Computed values

(101̄0)-oriented NiTh₂P₂ surface [P6₃/mmc, No. 194], no spin by DFT (r2SCAN) -> workfunction 3.49 eV
GeIr₂O₅ [Cc, No. 9] by DFT (r2SCAN) -> ρ 10.59 g/cm3, E_hull (compound itself excluded from the hull) 90 meV/atom, cohesive energy 5.17 eV atom⁻¹, density of states at the Fermi level 0.36 per eV per atom
(0001)-oriented MnCr₂ surface [P3̄m1, No. 164] by r²SCAN+rVV10 -> E_surf 2.26 J m-2
SrBa₃O₃ [P4/nmm, No. 129] by DFT (r2SCAN) -> ρ 4.71 g/cm3, E_hull (compound itself excluded from the hull) 41 meV/atom, cohesive energy 4.74 eV atom⁻¹, density of states at the Fermi level 0.18 per eV per atom
GeMoO₅ [P4/n, No. 85] by DFT (r2SCAN) -> calculated band gap 2.96 eV
TlGeSe₃ [R3̄c, No. 167] by DFT (r2SCAN) -> magnetic moment 0.00 μB/atom
NbCr4Al7 [P4/mmm] by DFT (r2SCAN) -> maximum magnetic moment on an individual atom 3.10 Bohr magnetons, magnetization 0.00 T, magnitude of the spin polarization at the Fermi level 0.00 %, energy of the lowest non-ferromagnetic order relative to the ferromagnetic state -168 meV per magnetic atom
MoO₃ [R3̄c, No. 167] by DFT (r2SCAN) -> mean atomic volume 12.7 Å³ per atom; vs experimental value: MoO3 (Pnma): volume = 12.69 Å³/atom (diffraction)